Simulation summary

compound; space group; case; functional; calculated smallest valence-to-conduction band separation at the same k-point [eV]; lab value
orthorhombic Cl3 Hg1 Tl1; Pnma, #62; on the r2SCAN+rVV10 structure; an optimally tuned hybrid with spin-orbit coupling; 4.38; band gap 2.74 eV (single crystal, 292 K, optical absorption edge)
orthorhombic lithium metagermanate; Cmc2_1, #36; -; B3LYP; 5.96; optical gap 6.0 eV
cubic Ga1 Mo4 S8; F-43m, #216; -; HSE; 0.87; -
cubic YGG; Ia-3d, #230; on the r2SCAN structure; r2SCANh; 5.15; optical gap 5.5 eV (295 K, absorption onset)
BiTeCl; P63mc; on the r2SCAN+rVV10 structure; G0W0 from PBE; 1.98; band gap 0.7 eV (polar hexagonal layered, optical spectroscopy)
monoclinic In4 P6 S18; P2_1/c, #14; on the r2SCAN+rVV10 structure; HSE; 2.62; -
marcasite-type osmium diphosphide; Pnnm, #58; -; HSE06, corrected for spin-orbit coupling; 1.74; -
monoclinic tellurium(IV) chloride; C2/c, #15; -; HSE06+D3; 3.95; -
Na2CdSnS4; C2; -; RPBE; 2.00; -
hexagonal As1 Br1 Hg3 S4; P6_3mc, #186; on the r2SCAN structure; CAM-B3LYP; 5.27; -
hexagonal sodium β-alumina; P6_3/mmc, #194; -; HSEsol; 6.54; band gap 6.0 eV (β-alumina)
cubic perovskite strontium titanium oxide; -; -; B3LYP; 3.96; smallest direct gap 3.75 eV (perovskite, ellipsometry)